Simulation summary

PBEsol run on Sc3BiO6 [R3, no. 146], +1.5% uniaxial deformation along [0001] finished: mean electron mass = 1.35 m_e
HSE06 run on ordered Ga0.5Sc0.5N [P3m1, no. 156], constrained to the GaAlN2 lattice finished: theoretical smallest direct gap = 4.558 eV
PET-OMat-S (machine-learned potential) run on ordered HgSe0.25S0.75 [P-43m, no. 215] finished: bulk modulus = 48 GPa
WC run on Ta2O5 [I4/mmm, no. 139] finished: energy relative to the Pmmn structure = 164.7 meV/atom
PBEsol run on MgZnGe2O6 [R3] finished: volume = 9.9 Å³/atom
PBEsol run on ordered Ga0.5Al0.5N [P3m1, no. 156], +0.5% uniaxial deformation along [1-100] finished: energy relative to the unstrained cell = 0.240 meV/atom, uniaxial stress, positive in tension = 1.518 GPa
PBEsol run on szomolnokite (H2FeSO5) [C2/c] (remark: not the ground state) finished: net moment = 0.44 μB/atom
PET-MAD-S 1.6+D3(BJ) (machine-learned potential) run on ordered GaSe0.75S0.25 [P3m1, no. 156] finished: volume = 23.6 Å³/atom
r2SCAN+rVV10 run on ScTaO4 [Pnc2, no. 30] finished: bulk modulus = 189 GPa
rev-vdW-DF2 run on MgGeO2 [P4/nmm, no. 129] finished: mean electron mass = 0.49 m_e
PBE run on RuCoNi2Si8 [Cmmm, no. 65], under biaxial strain of +2.25% in the (001) plane finished: volume = 13.9 Å³/atom
HSE06 run on In2Ga2P3As [R3m, no. 160], +3% uniaxial deformation along [0001] finished: theoretical smallest direct gap = 0.764 eV
PET-OMat-S (machine-learned potential) run on Hf2SnGeO8 [P2, no. 3] (remark: without LO-TO splitting) finished: top optical phonon = 792 cm-1
r²SCAN run on LaYIn2O6 [P3m1], at 3 GPa finished: hole mass (harmonic mean over directions) = 4.709 m_e
MACE-MPA-0+D3(BJ) (machine-learned potential) run on LiBiI4 [C2/m, no. 12] finished: bulk modulus = 14 GPa
MACE-MPA-0 (machine-learned potential) run on Ta3Nb3Pb2 [R32] finished: shear modulus (Hill average) = 57.26 GPa, Young's modulus (Hill average) = 152.8 GPa, elastic constant C11 = 225.6 GPa, elastic constant C12 = 112.0 GPa, elastic constant C13 = 121.8 GPa, elastic constant C33 = 219.9 GPa
PBE+D3(BJ) run on InGaAs2 [Cm], -2% biaxial strain in the (001) plane finished: theoretical band gap = 0.00 eV; vs measured: unstrained Ga0.5In0.5As (alloy, F-43m): band gap = 0.81 eV
rev-vdW-DF2 run on WC-type NbN [P-6m2], +0.75% biaxial strain in the (0001) plane finished: density of states within about 0.2 eV of the Fermi level = 0.120 states/eV per atom, energy relative to the unstrained cell = 2.729 meV/atom, mean in-plane stress, positive in tension = 5.292 GPa
PBE run on Pb2HfTiO6 [Pmm2] (remark: without LO-TO splitting) finished: top optical phonon = 702 cm-1
PBE run on Li2Hf2O5 [P4/mmm, no. 123] finished: mean electron mass = 0.52 m_e
WC run on Pd2Au2In3Sn [Amm2, no. 38], +2.4% uniaxial deformation along [001] finished: density of states within about 0.4 eV of the Fermi level = 0.329 states/eV per atom
PBE run on K2CdSe2O6 [R-3m, no. 166], under biaxial strain of -1% in the (0001) plane finished: static permittivity = 10.0
PET-MAD-S 1.6 (machine-learned potential) run on ordered Ga0.5Al0.5Sb [R3m, no. 160] (remark: without LO-TO splitting) finished: top optical phonon = 318 cm-1
PBEsol run on CoZnOS [P3m1, no. 156], under biaxial strain of +1.2% in the (0001) plane finished: lattice constant a = 3.480 Å, lattice constant c = 5.656 Å, density = 4.825 g/cm³, mean distance to the nearest neighbour = 2.049 Å, shortest distance from S to its first shell of neighbours = 2.233 Å, longest distance from S to its first shell of neighbours = 2.250 Å
PBEsol run on YSc [P-6m2, no. 187], +1.5% uniaxial deformation along [0001] finished: lattice constant a = 3.435 Å, lattice constant c = 5.397 Å, density = 4.029 g/cm³, mean distance to the nearest neighbour = 3.349 Å, shortest distance from Sc to its first shell of neighbours = 3.349 Å, longest distance from Sc to its first shell of neighbours = 3.435 Å
LDA run on ordered Sn0.5Ge0.5Se [Cm, no. 8] (remark: without LO-TO splitting) finished: top optical phonon = 167 cm-1
PBEsol+D3(BJ) run on SnO [Pmn21], -0.5% uniaxial strain along [001] (remark: doubtful: it relaxed to a cell whose proportions differ from the given one's by over 8%; without LO-TO splitting) finished: top optical phonon = 459 cm-1
LDA run on Mn2InB2 [Cmmm, no. 65] (remark: doubtful: it includes the strain energy of another functional's geometry) finished: energy of formation = -0.22 eV/atom
r²SCAN run on VSi4C4Sn [P3m1, no. 156] (remark: doubtful: it includes the strain energy of another functional's geometry) finished: energy of formation = 0.23 eV/atom
PBEsol run on CaLa2S4 [I-42d, no. 122], under biaxial strain of +1% in the (001) plane finished: static permittivity = 20.7
SevenNet-l3i5 (machine-learned potential) run on alpha-cristobalite SiO2 finished: volume = 15.4 Å³/atom; vs measured: volume = 14.27 Å³/atom (296 K, diffraction)
PBE+D3(BJ) run on ScB3N4 [Imm2] finished: volume = 10.4 Å³/atom